{"formula": "Ti₂CN", "sg": "#51", "xc": "hybrid DFT (HSE06)", "calculated bandgap energy [eV]": 0.00}
{"formula": "K6Cu2IBr3", "sg": "C2", "xc": "PET-MAD-S 1.6 (machine-learned potential)", "formation energy per atom [eV per atom]": -1.13}
{"formula": "NaFeS₃", "sg": "#148", "case": "(0001) in-plane biaxial strain of +1%", "xc": "N12-SX", "calculated bandgap energy [eV]": 0.00}
{"formula": "Y₆WO₁₂", "sg": "#148", "case": "biaxially strained by +3% in the (11-20) plane, cell otherwise fixed", "xc": "hybrid DFT (HSE06)", "calculated direct band gap [eV]": 4.704}
{"formula": "ZrZnCuIn", "sg": "#216", "xc": "DFT (PBEsol)", "formation energy per atom [eV per atom]": -0.17}
{"formula": "Sr₂PdPtH₈", "sg": "#12", "xc": "hybrid DFT (HSE06)", "calculated direct band gap [eV]": 3.108, "hole eff. mass (directional harmonic avg.) [m_e]": 0.695}
{"formula": "LaRu₂Sb₂", "sg": "#139", "xc": "DFT (r2SCAN)", "unit-cell edge length a [angstrom]": 4.446, "unit-cell parameter c [angstrom]": 11.14, "mass per unit volume [g/cm3]": 8.817, "mean distance to the closest neighbouring atom [angstrom]": 2.756}
{"formula": "BeZnS₂", "sg": "#115", "xc": "DFT (PBEsol)", "directionally averaged long-wavelength refractive index": 2.395, "birefringence (n_e − n_o)": 0.024}
{"formula": "ordered Na₂ZrSe₁.₅S₁.₅", "sg": "#8", "xc": "hybrid DFT (HSE06)", "remark": "doubtful", "hole eff. mass (directional harmonic avg.) [m_e]": 0.665}
{"formula": "LiZrPdGa", "sg": "F-43m", "xc": "PET-OMAD-S (machine-learned potential)", "lowest zone-centre optic mode frequency (negative when imaginary) [cm⁻¹]": 158.9, "average κ_L at room temperature [W m⁻¹ K⁻¹]": 5.819, "average lattice thermal conductivity of the isotopically pure crystal at room temperature [W m⁻¹ K⁻¹]": 6.014}
{"formula": "D023 Pd₃In", "case": "-1% [001] uniaxial strain", "xc": "PET-OMat-S (machine-learned potential)", "remark": "without LO-TO splitting", "top zone-centre optical mode [cm⁻¹]": 194}
{"formula": "V4GaSnC2", "sg": "P-6m2", "case": "on the lattice of V4GaGeC2", "xc": "PET-OMat-S (machine-learned potential)", "lowest zone-centre optic mode frequency (negative when imaginary) [cm⁻¹]": 94.94}
{"formula": "Sc₄As₃S", "sg": "#65", "xc": "HISS+SOC", "calculated bandgap energy [eV]": 0.00}
{"formula": "Sn₃Pb₃S₂Se₄", "sg": "#5", "case": "(010) in-plane biaxial strain of +0.5%", "xc": "DFT (r2SCAN)", "strain energy E_s [meV atom⁻¹]": 0.408, "mean biaxial stress (tension positive) [GPa]": 0.469}
{"formula": "HgMn₃SeTe₃", "sg": "#156", "xc": "PET-OMat-S (machine-learned potential)", "remark": "not the ground state", "C44 [GPa]": 11.17, "isotropic Poisson ratio (VRH)": 0.358, "polycrystalline P-wave velocity [km/s]": 3.070, "transverse sound velocity v_t of the polycrystalline aggregate [km/s]": 1.444, "Θ_D (elastic) [K]": 153.0}
{"formula": "1T-VSe2", "sg": "P-3m1", "case": "+2% uniaxial strain along [0001]", "xc": "DFT (LDA)", "remark": "doubtful", "atomic volume [Å3/atom]": 18.4}
{"formula": "Nb2GaC", "sg": "R3m", "xc": "DFT (r2SCAN)", "lowest zone-centre optic mode frequency (negative when imaginary) [cm⁻¹]": 112.5}
{"formula": "Ag₃TiF₇", "sg": "#160", "case": "-1% [11-20] uniaxial strain", "xc": "DFT (r2SCAN)", "strain energy E_s [meV atom⁻¹]": 0.200, "axial stress under uniaxial loading (tensile positive) [GPa]": -0.498}
{"formula": "BeZnTe₂", "sg": "#8", "xc": "PET-OMAD-S (machine-learned potential)", "Θ_D (elastic) [K]": 266.5}
{"formula": "C₂HgN₂Te₂", "sg": "#14", "xc": "DFT (LDA)", "lowest zone-centre optic mode frequency (negative when imaginary) [cm⁻¹]": 20.90}
{"formula": "Ir₂PtNi", "sg": "#119", "case": "biaxially strained by +1.5% in the (001) plane, cell otherwise fixed", "xc": "PET-OMat-S (machine-learned potential)", "remark": "without LO-TO splitting", "top zone-centre optical mode [cm⁻¹]": 205}
{"formula": "MgMoIr₂", "sg": "#123", "xc": "PET-OMat-S (machine-learned potential)", "G_H [GPa]": 112.7, "E_VRH [GPa]": 284.4, "C11 [GPa]": 397.0, "C12 [GPa]": 94.16, "C13 [GPa]": 140.1, "C33 [GPa]": 261.2}
{"formula": "LiTaO₂", "sg": "#194", "xc": "MN12-SX", "calculated bandgap energy [eV]": 2.76}
{"formula": "double perovskite Sr₂AlTaO₆", "case": "uniaxial strain ∥ [001]: +2.4%, transverse dimensions constant", "xc": "HSE06+BSE", "binding energy of the lowest zero-momentum exciton [eV]": 0.672, "index of refraction n at a wavelength of 589 nm accounting for electron-hole attraction": 2.115}
{"formula": "Sc₂ZrGaO", "sg": "#123", "xc": "DFT (r2SCAN)", "calculated bandgap energy [eV]": 0.00}
{"formula": "B20 PtAl", "case": "applied [110]–[001] shear of +1.5%", "xc": "DFT (r2SCAN)", "electronic DOS in a window of about ±0.2 eV centered on the Fermi energy [states/eV per atom]": 0.192, "strain energy E_s [meV atom⁻¹]": 0.841, "shear stress [GPa]": 1.229}
{"formula": "Ta₆BSi₂", "sg": "#189", "xc": "DFT (r2SCAN)", "formation energy per atom [eV per atom]": -0.49}
{"formula": "LaAsO₄", "sg": "#141", "case": "in the unit cell of InAsO₄", "xc": "DD-RSH-CAM", "calculated direct band gap [eV]": 9.246}
{"formula": "LaAgAu2", "sg": "I4/mmm", "xc": "DFT (PBEsol)", "electronic DOS in a window of about ±0.2 eV centered on the Fermi energy [states/eV per atom]": 0.430, "Fermi-surface average of v_F [10⁵ m/s]": 6.753}
{"formula": "BaAu2", "sg": "P6/mmm", "experimental value": "volume 27.44 Å³/atom (diffraction)", "xc": "SCAN", "atomic volume [Å3/atom]": 28.3}
{"formula": "SrYScTe4", "sg": "P2/m", "xc": "hybrid DFT (HSE06)", "unit-cell edge length a [angstrom]": 7.451, "cell length b [angstrom]": 4.357, "unit-cell parameter c [angstrom]": 8.105, "mass per unit volume [g/cm3]": 4.827, "mean distance to the closest neighbouring atom [angstrom]": 3.026, "conventional unit cell angle β [°]": 106.9}
{"formula": "InTaF₆", "sg": "#166", "xc": "DFT (PBEsol)", "atomic volume [Å3/atom]": 17.1}